DFT results

When body-centered cubic Ta is calculated with SCAN, the bulk modulus K is 212 GPa. Experiment gives it a bulk modulus of 193 GPa. We ran r2SCAN+D3(BJ) on Au2ScGaSe4 (#164) and found that its bulk modulus K is 63 GPa. When NbP (#187) is calculated with PET-OMAD-S (machine-learned potential), the bulk modulus K is 175 GPa. In the lab, NbP (I41md) shows a bulk modulus of 207 GPa (synchrotron XRD in a diamond anvil cell). We ran PET-MAD-S 1.6 (machine-learned potential) on TaIrSi2 (#31) and found that its bulk modulus K is 213 GPa. We ran SevenNet-0 (machine-learned potential) on Ti2NbAlC2 (#156) and found that its bulk modulus K is 167 GPa. When In3GaSe4 (P3m1) is calculated with PBE+D3(BJ), the bulk modulus K is 27 GPa. We ran PET-OMAD-S (machine-learned potential) on BiTaS2 (R-3m) and found that its bulk modulus K is 95 GPa. When ordered AlP0.5As0.5 (#115) is calculated with DFT-LDA, the bulk modulus K is 80 GPa.